{"formula": "Ag3Al2V3O12", "sg": "Ia-3d, No. 230", "xc": "r²SCAN", "atomic volume [Å3/atom]": 11.5}
{"formula": "Li2ZnMo2O8", "sg": "P1, No. 1", "xc": "r2SCAN+U", "atomic volume [Å3/atom]": 15.1}
{"formula": "In2Se3", "sg": "Fddd, No. 70", "xc": "r2SCAN+rVV10", "atomic volume [Å3/atom]": 26.0, "lab value": "In2Se3 (R-3m): volume 27.85 Å³/atom (diffraction)"}
{"formula": "Mn3TiN4", "sg": "Pm-3m, No. 221", "xc": "r²SCAN", "atomic volume [Å3/atom]": 9.3}
{"formula": "NaBaSr2CuSc2O5Te2", "sg": "Cmme, No. 67", "xc": "r²SCAN", "atomic volume [Å3/atom]": 18.5}
{"formula": "ThV2SiCP", "sg": "P4/mmm, No. 123", "xc": "r²SCAN", "atomic volume [Å3/atom]": 14.7}
{"formula": "Li14MnN5", "sg": "Cmcm", "xc": "r²SCAN", "atomic volume [Å3/atom]": 11.1}
{"formula": "Ba3FeMo2O12", "sg": "C2/c, No. 15", "xc": "r2SCAN+U", "atomic volume [Å3/atom]": 16.4}
{"formula": "Ta2Ru4SnGe", "sg": "I4_1/amd, No. 141", "xc": "r²SCAN", "atomic volume [Å3/atom]": 15.3}
{"formula": "Zn3In2F8", "sg": "C2/m, No. 12", "xc": "r2SCAN+rVV10", "atomic volume [Å3/atom]": 16.5}
{"formula": "CdGeSe2", "sg": "Pnma, No. 62", "xc": "r²SCAN", "atomic volume [Å3/atom]": 26.9}
{"formula": "Li7YZr2N6", "sg": "P-31m", "xc": "r²SCAN", "atomic volume [Å3/atom]": 10.0}
{"formula": "TlPd2GaSe4", "sg": "P4/nmm", "xc": "HSE", "atomic volume [Å3/atom]": 23.7}
{"formula": "InAlCl4", "sg": "Pnna, No. 52", "xc": "HSE", "atomic volume [Å3/atom]": 32.6, "lab value": "InAlCl4 (Pnma): volume 29.78 Å³/atom (298 K, diffraction)"}
{"formula": "Ti16Ge8O47Te", "sg": "P1, No. 1", "xc": "HSE", "atomic volume [Å3/atom]": 19.9}
{"formula": "Cu2CdSiTe2S2", "sg": "C2, No. 5", "xc": "HSE", "atomic volume [Å3/atom]": 23.5}